| formula | symmetry | system | measured | theory | remark | result |
|---|---|---|---|---|---|---|
| InGaS3 | Cmc21, no. 36 | under biaxial strain of -2.4% in the (010) plane | - | r2SCAN+D3(BJ) | - | volume 21.6 Å³ per atom |
| ordered Mg0.5Zn0.5O | P3m1, no. 156 | +3% axial strain along [11-20] at fixed cross-section | Mg0.5Zn0.5O (alloy): band gap = 4.5 eV (film, metastable solid solution) | PBEsol | - | calculated band gap 1.59 eV |
| niobium monosulfide (NbS) | P-6m2, no. 187 | under biaxial strain of +2.25% in the (0001) plane, other dimensions fixed | - | LDA | - | density of states within about 0.2 eV of the Fermi level 0.623 states/eV per atom; mean Fermi velocity 5.557 10⁵ m/s; energy relative to the unstrained cell 18.72 meV/atom; mean in-plane stress, positive in tension 8.963 GPa |
| Hf5Ir4Co | P4/mmm, no. 123 | - | - | BLYP | not the ground state; doubtful: it includes the strain energy of another functional's geometry | energy of formation -0.81 eV per atom |
| Pd2Cu7Sn3 | P3m1, no. 156 | - | - | LDA | - | density of states within about 0.4 eV of the Fermi level 0.262 states/eV per atom |
| PbVO2H | P4/mmm | - | - | r2SCAN | - | net moment 0.00 μB per atom |
| Ca2HgO3 | P-3m1, no. 164 | - | - | PBEsol+D3(BJ) | doubtful: the cell is unstable against strain in DFT | shear modulus (Hill average) 32.79 GPa; Young's modulus (Hill average) 90.68 GPa; elastic constant C11 208.5 GPa; elastic constant C12 92.50 GPa; elastic constant C13 91.77 GPa; elastic constant C33 190.5 GPa |
| Gd3Si2 | P4/mbm, no. 127 | - | - | PBEsol | - | volume 23.3 Å³ per atom |
| ordered KSbS0.5Se1.5 | P1, no. 1 | P = 2 GPa | - | HSE06 | - | calculated band gap 1.68 eV |
| Fe2Ga3 | P-3m1, no. 164 | - | - | PBEsol+DMFT | - | largest lasting moment of a d shell in the paramagnet 1.132 μB; largest instantaneous moment of a d shell 1.994 μB; mass enhancement of the quasiparticles 2.622 |
| FrKMnF5 | Pmmm, no. 47 | - | - | M05-2X | - | largest spin moment on one atom 3.738 μB |
| LaFeSi3 | I4mm, no. 107 | -1.5% [110] uniaxial strain | - | optB88-vdW | - | density of states within about 0.2 eV of the Fermi level 0.461 states/eV per atom |
| VRu3 | Pm-3m, no. 221 | - | - | PBEsol+SOC | - | density of states within about 0.2 eV of the Fermi level 1.159 states/eV per atom |
| Fe2Pt2MnNi2 | C2/m | - | - | PBEsol | - | density of states within about 0.2 eV of the Fermi level 0.925 states/eV per atom; spin polarisation near the Fermi level -15.32 %; largest spin moment on one atom 3.174 μB |
| face-centered cubic rhodium metal | - | +2.4% [111] uniaxial strain | unstrained Rh (Fm-3m): band gap = 0 eV (a metal, no gap) | N12-SX | - | calculated band gap 0.00 eV |
| cesium hexabromouranate(IV) (Cs2UBr6) | Fm-3m, no. 225 | - | - | r2SCAN | doubtful: the cells may be in different spin or electronic states, so their differences needn't come from the stated change | density of states within about 0.2 eV of the Fermi level 0.947 states/eV per atom; largest spin moment on one atom 1.998 μB |
| ordered Mg0.5Zn0.25Cd0.25O | C2/m, no. 12 | - | - | MS2 | doubtful: it includes the strain energy of another functional's geometry | energy of formation -1.92 eV per atom |
| Sn2ZnN | P63/mmc | - | - | PBEsol | - | energy of formation 0.32 eV per atom |
| Ca2Ti2As2OCl2 | I4/mmm, no. 139 | - | - | PBEsol | - | lattice constant a 4.127 Å; lattice constant c 19.62 Å; density 4.101 g/cm³; mean distance to the nearest neighbour 2.493 Å; shortest distance from As to its first shell of neighbours 2.711 Å; longest distance from As to its first shell of neighbours 2.711 Å |
| rocksalt tantalum nitride | - | - | TaN (P6/mmm): volume = 11.31 Å³/atom (diffraction) | SevenNet-0 (machine-learned potential) | - | volume 10.8 Å³ per atom |
| W2Co3Al | P4/mmm, no. 123 | - | - | TPSS | - | density of states within about 0.2 eV of the Fermi level 0.463 states/eV per atom |
| In2CS | P-4m2, no. 115 | - | - | HISS | - | calculated smallest direct gap 1.615 eV; hole mass (harmonic mean over directions) 0.287 m_e |
| NbAu7 | Fm-3m, no. 225 | - | - | HSE06 | doubtful: a missing or small moment may come from starting with too little spin, or none | density of states within about 0.2 eV of the Fermi level 0.823 states/eV per atom |
| Nb6AlSnC2 | Fm-3m | - | - | r2SCAN | - | energy of formation -0.22 eV per atom |
| CrHfF6 | R-3, no. 148 | - | - | MACE-MPA-0 (machine-learned potential) | without LO-TO splitting | top optical phonon 592 cm⁻¹ |
| Np2Pt2Sn | P4/mbm, no. 127 | - | - | HSE06 | - | calculated band gap 0.00 eV |
| BaNbO3 | P63/mmc, no. 194 | - | - | SevenNet-l3i5 (machine-learned potential) | - | elastic constant C44 57.98 GPa; Poisson's ratio (Hill average) 0.319; longitudinal speed of sound in a polycrystal 5.821 km/s; transverse speed of sound in a polycrystal 3.004 km/s; elastic Debye temperature 408.1 K |
| InAl2B2As5 | P1 | P1 order with 63% unlike pairs | - | r2SCAN | - | energy of formation -0.20 eV per atom |
| Sb6SeS5 | P1 | at 1 GPa | - | r2SCAN+D3(BJ) | - | density of states within about 0.4 eV of the Fermi level 0.114 states/eV per atom |
| Sn2Hg3Se2Te3 | Imm2, no. 44 | - | - | r2SCAN | - | volume 27.8 Å³ per atom |
| Cs2NiRhS4 | P2/c | -1% uniaxial strain along [010] | - | HSE12 | - | volume 22.1 Å³ per atom |
| Mn2NiPdAl4 | Pmmm, no. 47 | - | - | r2SCAN | - | net moment 0.65 μB per atom |